Simulation summary

1. orthorhombic CuPtRhTi (Pmmm): PET-OMat-S (machine-learned potential) volume 14 Å^3/atom
2. tetragonal ZnSc₂Sb₄ (P4̄m2), (001) biaxial strain, ε = -0.8%: PBEsol volume 23 Å^3/atom
3. hexagonal Cr₂N, uniaxial strain ∥ [0001]: -0.8%: rMS-RPBEl volume 10 Å^3/atom; vs observed: unstrained Cr2N (P-31m): volume = 9.97 Å³/atom (diffraction)
4. CaBi2ZrO6 (R3): PBEsol volume 15 Å^3/atom
5. orthorhombic ordered Cd₀.₅Mg₀.₅Se (Cmc2₁): CHGNet 0.3.0 (machine-learned potential) volume 26 Å^3/atom
6. β-HgS (F-43m), -0.75% biaxial strain in the (001) plane: Stillinger-Weber (force field) volume 25 Å^3/atom; vs observed: unstrained HgS (F-43m): volume = 25.05 Å³/atom (diffraction)
7. rhombohedral SnCaC₂O₆ (R3̄), (0001) biaxial strain, ε = +3%: HSE06 volume 14 Å^3/atom
8. tetragonal SrLi₂GeSe₄ (I4̄2m), under 0.5 GPa: LDA volume 22 Å^3/atom
9. alpha-CO (P213): HSE06+D3 volume 22 Å^3/atom
10. Ca3Ag3As2Sb (P-62m): PBEsol volume 22 Å^3/atom
11. rhombohedral ordered In₀.₅Al₀.₅Sb (R3m), (0001) biaxial strain, ε = +1%: rev-vdW-DF2 volume 34 Å^3/atom
12. tetragonal Ag₂CaS₂ (I4₁/amd): HSE06 volume 22 Å^3/atom
13. VCr2GaO6 (R3): PBEsol (remark: not the ground state) volume 10 Å^3/atom
14. orthorhombic CrAlZr₆O₂ (Amm2): r²SCAN volume 17 Å^3/atom
15. monoclinic C₁₆H₆Cl₂N₄ (P2₁/c), under 1.5 GPa: r²SCAN+D4 volume 10 Å^3/atom; vs observed: C16H6Cl2N4 (P21/c) at ambient pressure: volume = 11.69 Å³/atom (296 K, diffraction)
16. monoclinic Sn₄Si₇C (Pm), (010) biaxial strain, ε = -2%: PBEsol volume 22 Å^3/atom